* tetragonal NiB (P4_2/nmc), (001)-oriented surface, no spin: r2SCAN surface formation energy 2.02 J/m^2
* cubic Cs2NaLaH6 (Fm-3m): HSE06 formation energy with respect to competing phases 130 meV atom⁻¹
* triclinic Nd4C3O4 (P-1): r2SCAN volume 16.5 Å3/atom
* Ba2Al2Si2O8Te (R-3), (0001) surface: r2SCAN E_vac − E_VBM 5.37 eV
* A15 Ta3Sb: r2SCAN shear elastic modulus 92 GPa, Young's modulus 239 GPa
* cubic In3TaSe4 (I-43m): r2SCAN+rVV10 formation enthalpy -0.54 eV per atom
* BaLa2O4 (R-3m): r2SCAN+rVV10 magnetic moment 0.00 Bohr magnetons per atom
* monoclinic LaYO3 (C2): HSE06 formation enthalpy -3.60 eV per atom
* orthorhombic Fe3GaB4 (Pmmm), (110)-oriented surface: r2SCAN surface formation energy 1.48 J/m^2
* tetragonal CoSc2O4 (P4_122): r2SCAN+U volume 11.9 Å3/atom
* trigonal Nb2Mo7C6O2N2 (P-3m1): r2SCAN formation enthalpy -0.68 eV per atom
* tetragonal TiPd8Zn7 (P4/mmm): r2SCAN formation enthalpy -0.58 eV per atom
* trigonal Ni8O7 (P-3m1): r2SCAN maximum magnetic moment on an individual atom 1.57 μB, μ0M 0.00 T, energy of the lowest non-ferromagnetic order relative to the ferromagnetic state -186 meV per magnetic atom
* sodalite-type Sr4Al6WO16 (I-43m): r2SCAN volume 16.0 Å3/atom; vs observed: volume = 15.48 Å³/atom (diffraction)
* LuAlO3 perovskite: G0W0@r2SCAN, before the exciton computed QP gap Eg (G₀W₀, no e–h interaction) 8.77 eV
* rhombohedral PdSiO3 (R-3): HSE06 computed minimum direct energy gap 3.12 eV